Calculated properties

With MACE-MPA-0 (machine-learned potential), we obtain for CuIr in P-3m1 a shear modulus (VRH average) of 92.02 GPa, a polycrystalline Young's modulus (Hill) of 243.6 GPa, an elastic tensor component C11 of 426.6 GPa, an elastic tensor component C12 of 195.1 GPa, an elastic tensor component C13 of 140.8 GPa and an elastic tensor component C33 of 310.9 GPa. With SevenNet-l3i5 (machine-learned potential), we obtain for Y2Sc3N5 in R-3m a shear modulus (VRH average) of 118.5 GPa, a polycrystalline Young's modulus (Hill) of 290.2 GPa, an elastic tensor component C11 of 332.7 GPa, an elastic tensor component C12 of 99.17 GPa, an elastic tensor component C13 of 91.95 GPa and an elastic tensor component C33 of 346.0 GPa. With Stillinger-Weber (force field), we obtain for zinc-blende HgSe in F-43m a shear modulus (VRH average) of 18.81 GPa, a polycrystalline Young's modulus (Hill) of 50.32 GPa, an elastic tensor component C11 of 70.47 GPa, an elastic tensor component C12 of 42.17 GPa, an elastic tensor component C44 of 22.76 GPa and a Poisson's ratio (Hill) of 0.338. Experimentally, it has a shear modulus of 14.8 GPa (isotropic average of measured elastic constants), a C11 of 59.5 GPa (300 K, 10 MHz ultrasonic pulse-echo), a C12 of 44 GPa (300 K), a C44 of 22.7 GPa (ultrasonic wave velocities) and a Poisson's ratio of 0.361 (isotropic average of measured elastic constants). Calculations on zinc-blende InSb in F-43m with PBE+D3(BJ) yield a shear modulus (VRH average) of 19.33 GPa, a polycrystalline Young's modulus (Hill) of 50.17 GPa, an elastic tensor component C11 of 58.21 GPa, an elastic tensor component C12 of 32.84 GPa, an elastic tensor component C44 of 25.65 GPa and a Poisson's ratio (Hill) of 0.297. In the lab, it shows a shear modulus of 24.2 GPa (zincblende, isotropic polycrystal average), a Young's modulus of 61.9 GPa (zincblende, isotropic polycrystal average), a C11 of 67.2 GPa (single crystal, 298 K, adiabatic), a C12 of 36.49 GPa (zincblende, single crystal, 298 K, adiabatic), a C44 of 30.2 GPa (cubic ZnS structure) and a Poisson's ratio of 0.298 (isotropic average of measured elastic constants). With MACE-MPA-0 (machine-learned potential), we obtain for Pt4CuAl3 in P3m1 a shear modulus (VRH average) of 48.84 GPa, a polycrystalline Young's modulus (Hill) of 133.5 GPa, an elastic tensor component C11 of 198.7 GPa, an elastic tensor component C12 of 131.8 GPa, an elastic tensor component C13 of 140.6 GPa and an elastic tensor component C33 of 317.0 GPa. Calculations on B20 cobalt monosilicide with GFN1-xTB (tight binding) yield a shear modulus (VRH average) of 73.94 GPa, a polycrystalline Young's modulus (Hill) of 196.8 GPa, an elastic tensor component C11 of 315.9 GPa, an elastic tensor component C12 of 133.8 GPa and an elastic tensor component C44 of 64.30 GPa. In the lab, CoSi (P213) shows a C11 of 354.3 GPa (single crystal, 6.5 K, sound velocities), a C12 of 131.3 GPa (single crystal, 300 K) and a C44 of 115.9 GPa (single crystal, 300 K). Calculations on TiBiFe2O6 in R3 with MACE-MPA-0 (machine-learned potential) yield a shear modulus (VRH average) of 32.43 GPa, a polycrystalline Young's modulus (Hill) of 89.45 GPa, an elastic tensor component C11 of 200.9 GPa, an elastic tensor component C12 of 104.9 GPa, an elastic tensor component C13 of 88.01 GPa and an elastic tensor component C33 of 160.1 GPa. With PET-OMat-S (machine-learned potential), we obtain for SnSi4C5 in P3m1 a shear modulus (VRH average) of 152.2 GPa, a polycrystalline Young's modulus (Hill) of 355.9 GPa, an elastic tensor component C11 of 390.6 GPa, an elastic tensor component C12 of 81.76 GPa, an elastic tensor component C13 of 49.85 GPa and an elastic tensor component C33 of 469.9 GPa. Calculations on La2SbF2Cl in P4mm (cell parameters taken from La2AsF2Cl) with PBE yield a shear modulus (VRH average) of 28.87 GPa, a polycrystalline Young's modulus (Hill) of 78.05 GPa, an elastic tensor component C11 of 128.6 GPa, an elastic tensor component C12 of 56.57 GPa, an elastic tensor component C13 of 76.75 GPa and an elastic tensor component C33 of 111.0 GPa. Calculations on Mn2ZrTiO6 in R3 with MACE-MPA-0 (machine-learned potential) yield a shear modulus (VRH average) of 48.96 GPa, a polycrystalline Young's modulus (Hill) of 132.4 GPa, an elastic tensor component C11 of 254.7 GPa, an elastic tensor component C12 of 139.1 GPa, an elastic tensor component C13 of 96.90 GPa and an elastic tensor component C33 of 196.8 GPa. Calculations on Fe3Co5 in Pmm2 with EAM (force field) yield a shear modulus (VRH average) of 44.86 GPa and a polycrystalline Young's modulus (Hill) of 122.7 GPa. Calculations on Ba4CaSn5O15 in P4/mmm with rigid-ion Morse (force field) yield a shear modulus (VRH average) of 90.72 GPa, a polycrystalline Young's modulus (Hill) of 227.7 GPa, an elastic tensor component C11 of 272.9 GPa, an elastic tensor component C12 of 97.38 GPa, an elastic tensor component C13 of 94.40 GPa and an elastic tensor component C33 of 273.9 GPa. Calculations on LiCrS2 in C2/m with PET-OMat-S (machine-learned potential) yield a shear modulus (VRH average) of 37.35 GPa, a polycrystalline Young's modulus (Hill) of 92.77 GPa, a Poisson's ratio (Hill) of 0.242, an aggregate compressional wave velocity V_P of 5.836 km/s, a S-wave velocity of the polycrystalline material of 3.404 km/s and a θ_D^el of 447.5 K. Calculations on GeSnS3Se in P3m1 with PET-OMAD-S+D3(BJ) (machine-learned potential) yield a shear modulus (VRH average) of 25.92 GPa, a polycrystalline Young's modulus (Hill) of 65.78 GPa, an elastic tensor component C11 of 131.3 GPa, an elastic tensor component C12 of 45.21 GPa, an elastic tensor component C13 of 24.72 GPa and an elastic tensor component C33 of 44.34 GPa. Calculations on Li4CoF7 in F-43m with PET-OMat-S (machine-learned potential) (remark: doubtful: the cell is unstable against strain in DFT) yield a shear modulus (VRH average) of 21.00 GPa, a polycrystalline Young's modulus (Hill) of 55.28 GPa, an elastic tensor component C11 of 66.93 GPa, an elastic tensor component C12 of 41.85 GPa and an elastic tensor component C44 of 29.65 GPa. With MACE-MPA-0 (machine-learned potential), we obtain for Ge4S2SeTe in C2/m a shear modulus (VRH average) of 30.75 GPa, a polycrystalline Young's modulus (Hill) of 78.54 GPa, a Poisson's ratio (Hill) of 0.277, an aggregate compressional wave velocity V_P of 4.385 km/s, a S-wave velocity of the polycrystalline material of 2.434 km/s and a θ_D^el of 286.1 K.